Simulation summary

[HSE06] Ag3 As1 O4 (P-43n, No. 218), biaxially strained by +1% in the (001) plane: calculated band gap = 1.25 eV; vs experimental value: unstrained Ag3 As1 O4 (P-43n): band gap = 1.55 eV (powder, diffuse reflectance)
[DD-RSH-CAM+SOC] Cd1 Cl2 F2 Rb2 (I4/mmm, No. 139), under 3 GPa: calculated band gap = 8.09 eV